CsRbLi2SiO4 (P-1) by MS-PBEl (remark: doubtful: it includes the strain energy of another functional's geometry) => formation energy -2.16 eV atom⁻¹
Y2IrNiAl (Imm2) by HSE06 hybrid DFT (remark: doubtful: it includes the strain energy of another functional's geometry) => formation energy -0.82 eV atom⁻¹
Hf4Se5S3 (Pm) by rVV10 => formation energy -1.43 eV atom⁻¹
Sc2Pd9Te (P4/mmm) by DFT (PBEsol) => formation energy -0.65 eV atom⁻¹
Cu3AsSe4 (Pmn2_1) by r2SCAN meta-GGA => formation energy -0.19 eV atom⁻¹ [measured: Cu3AsSe4 (I-42m): formation enthalpy = -146.3 kJ/mol (powder, 298 K, EMF)]
TaPt14Cu (P4/mmm) by r2SCAN meta-GGA => formation energy -0.25 eV atom⁻¹
Nb5V2CN6 (P3m1) by mBEEF (remark: doubtful: it includes the strain energy of another functional's geometry) => formation energy -1.03 eV atom⁻¹
Sr3As2P (P-62m) by MACE-MPA-0 (machine-learned potential) => formation energy -1.08 eV atom⁻¹
Mg8Au3Sn2 (Cmmm) by r2SCAN-L (remark: doubtful: it includes the strain energy of another functional's geometry) => formation energy -0.33 eV atom⁻¹
Ta3NbP4 (Cm) by r2SCAN meta-GGA => formation energy -0.68 eV atom⁻¹
Pt2Cu (R-3m) by BEEF-vdW (remark: doubtful: it includes the strain energy of another functional's geometry) => formation energy -0.07 eV atom⁻¹
CsKCd2Sb2 (P-3m1) by PBEsol+D3(BJ) (remark: doubtful: it includes the strain energy of another functional's geometry) => formation energy -0.32 eV atom⁻¹
FeCo2Ge2 (Pmma) by r2SCAN meta-GGA => formation energy -0.07 eV atom⁻¹
Ti2RhS4 (C2/m) by r2SCAN-L (remark: doubtful: it includes the strain energy of another functional's geometry) => formation energy -1.29 eV atom⁻¹
HfNbMn2 (Fm-3m) by DFT (PBEsol) => formation energy -0.16 eV atom⁻¹
Mg2Cd2HgTe5 (Imm2) by DFT (PBEsol) => formation energy -0.50 eV atom⁻¹